{"compound": "Sn2Ti2Ca", "space_group": "P4/nmm", "method": "DFT (PBE)", "maximum site-projected spin moment [μB]": 0.863}
{"compound": "Bi2Te3", "system": "2D sheet, +2.25% biaxial strain in its plane", "method": "r2SCAN meta-GGA", "remark": "without LO-TO splitting", "maximum zone-center phonon frequency (no LO-TO splitting) [cm^-1]": 139}
{"compound": "TiBaO2S", "space_group": "Pm", "system": "-2.4% uniaxial strain along [010]", "method": "DFT-LDA", "hole effective mass (harmonic mean over directions) [m_0]": 0.527, "energy difference ΔE with respect to the unstrained lattice [meV per atom]": 2.511, "stress along the uniaxial loading direction (positive for tension) [GPa]": -1.834}
{"compound": "ZnSr2TeO6", "space_group": "C2/m", "method": "DFT (PBEsol)", "formation energy [eV/atom]": -2.12}
{"compound": "HfRhGe", "space_group": "P-62m", "system": "-3% biaxial strain in the (0001) plane, other dimensions held", "method": "SCAN", "calculated E_gap [eV]": 0.00}
{"compound": "tetragonal SrTiO3", "space_group": "I4/mcm", "method": "DFT (PBEsol)", "lattice constant a [Å]": 5.487, "c-axis lattice parameter [Å]": 7.809, "ρ [g/cc]": 5.184, "mean nearest-neighbor separation [Å]": 2.084, "shortest O–X distance (X in the first shell) [Å]": 1.949, "maximum first-shell bond length around oxygen [Å]": 1.952, "measured": "a = 5.507, c = 7.796 Å (50 K); SrTiO3 (Pm-3m): density 5.13 g/cm³ (specific gravity)"}
{"compound": "ReMo2WSe8", "space_group": "P-6m2", "system": "+2% biaxial strain in the (0001) plane", "method": "DFT-LDA", "calculated E_gap [eV]": 0.00}
{"compound": "ZnTe", "space_group": "P63mc", "system": "started as P63mc (form 2)", "method": "Stillinger-Weber (force field)", "relative energy E_rel vs. the P63mc (form 1) polymorph [meV per atom]": 0.01}
{"compound": "TiSi5N8", "space_group": "I-4", "method": "MACE-MPA-0 (machine-learned potential)", "softest optical mode frequency at q = 0 (negative if unstable) [cm^-1]": 131.1}
{"compound": "AlLu2Mg", "space_group": "Fm-3m", "method": "r²SCAN+rVV10", "C44 [GPa]": 74.69, "Hill-averaged Poisson ratio": 0.224, "speed of sound (longitudinal, polycrystalline) [km s⁻¹]": 4.070, "transverse elastic wave velocity in the polycrystal [km s⁻¹]": 2.427, "θD^el [K]": 281.9}
{"compound": "CuTi", "space_group": "R-3m", "method": "EAM (force field)", "remark": "doubtful: it relaxed to a cell whose proportions differ from the given one's by over 8%", "cell volume per atom [A^3/atom]": 15.0, "measured": "CuTi (P4/mmm): volume 14.08 Å³/atom (diffraction)"}
{"compound": "Cu3In3Sb2", "space_group": "Pmm2", "method": "PET-OMat-S (machine-learned potential)", "softest optical mode frequency at q = 0 (negative if unstable) [cm^-1]": 16.38}
{"compound": "Sn2Ag3Ni3", "space_group": "Amm2", "method": "MACE-MPA-0 (machine-learned potential)", "softest optical mode frequency at q = 0 (negative if unstable) [cm^-1]": 44.39}
{"compound": "SnHfMg4O8", "space_group": "C2/m", "method": "r²SCAN+rVV10", "cell volume per atom [A^3/atom]": 11.5}
{"compound": "cubic ZrCaO3", "space_group": "Pm-3m", "system": "started as Cmmm", "method": "r2SCAN meta-GGA", "structural energy difference relative to the Pm-3m form [meV per atom]": 0.00}
{"compound": "MoAs", "space_group": "I41md", "method": "PET-OMAD-S (machine-learned potential)", "cell volume per atom [A^3/atom]": 15.9}
{"compound": "MoWSe3Te", "space_group": "P3m1", "system": "+0.8% biaxial strain in the (0001) plane", "method": "rev-vdW-DF2", "lattice constant a [Å]": 3.388, "c-axis lattice parameter [Å]": 13.24, "ρ [g/cc]": 8.127, "mean nearest-neighbor separation [Å]": 2.584, "shortest W–X distance (X in the first shell) [Å]": 2.555, "maximum first-shell bond length around tungsten [Å]": 2.723}
{"compound": "SrCsF3", "space_group": "R-3c", "method": "LAK", "formation energy [eV/atom]": -3.76}
{"compound": "GdFeO3-type RuSrO3", "system": "-3% uniaxial strain along [001], other dimensions held", "method": "SevenNet-l3i5 (machine-learned potential)", "energy difference ΔE with respect to the unstrained lattice [meV per atom]": 8.197, "stress along the uniaxial loading direction (positive for tension) [GPa]": -6.922}
{"compound": "ordered Hf0.5Zr0.5O2", "space_group": "Pmmn", "system": "+1.6% biaxial strain in the (001) plane, other dimensions held", "method": "HSE06@PBE", "calculated minimum vertical band gap [eV]": 6.106}
{"compound": "Nb2ZrHfN4", "space_group": "Pmmm", "system": "+1.5% biaxial strain in the (100) plane", "method": "DFT (PBEsol)", "average DOS within approximately ±0.2 eV of the Fermi level [states/eV per atom]": 0.455}
{"compound": "PbSnS2", "space_group": "R-3m", "system": "+1% biaxial strain in the (11-20) plane", "method": "PBEsol0", "remark": "doubtful: the step to a band edge, which was taken from another method's bands, may not hold here", "calculated E_gap [eV]": 0.00, "measured": "unstrained PbSnS2 (Pnma): optical gap 1.05 eV"}
{"compound": "Ti3PbBa2O9", "space_group": "P-3m1", "method": "DFT (PBEsol)", "average electron effective mass [m_0]": 0.60}
{"compound": "antiperovskite MgCCo3", "space_group": "Pm-3m", "method": "DFT (PBE)", "maximum site-projected spin moment [μB]": 0.394}
{"compound": "SnSc3C", "space_group": "Pm-3m", "method": "WC", "cell volume per atom [A^3/atom]": 18.0}
{"compound": "Mn2LiN2F2", "space_group": "Cm", "system": "+0.5% biaxial strain in the (001) plane", "method": "DFT (PBE)", "remark": "not the ground state", "maximum first-shell bond length around nitrogen [Å]": 2.121, "strain perpendicular to the (001) plane [%]": -0.330}
{"compound": "Al2YScN4", "space_group": "P2/m", "method": "DFT (PBEsol)", "ρ [g/cc]": 4.802, "mean nearest-neighbor separation [Å]": 2.141, "lattice constant a [Å]": 5.322, "unit-cell edge length b [Å]": 3.117, "c-axis lattice parameter [Å]": 5.398, "angle β between the conventional lattice vectors a and c [deg]": 109.7}
{"compound": "Zr4Hf4C3N5", "space_group": "Cm", "system": "+1.8% shear strain between [100] and [010]", "method": "r²SCAN+SOC", "average DOS within approximately ±0.4 eV of the Fermi level [states/eV per atom]": 0.248}
{"compound": "anatase TiO2", "system": "-1% uniaxial strain along [110]", "method": "PET-OMat-S+D3(BJ) (machine-learned potential)", "cell volume per atom [A^3/atom]": 11.5, "measured": "unstrained TiO2 (I41/amd): volume 11.36 Å³/atom (diffraction)"}
{"compound": "TiZrPb2O6", "space_group": "R3m", "method": "r2SCAN meta-GGA", "calculated E_gap [eV]": 2.99}
{"compound": "B1 CdSe", "method": "DFT (PBE)", "remark": "doubtful", "average DOS within approximately ±0.2 eV of the Fermi level [states/eV per atom]": 0.183}
{"compound": "AgInSTe", "space_group": "I212121", "system": "-0.75% uniaxial strain along [010]", "method": "DFT (PBEsol)", "maximum first-shell bond length around silver [Å]": 2.760, "mean lateral strain ε_lat [%]": 0.338}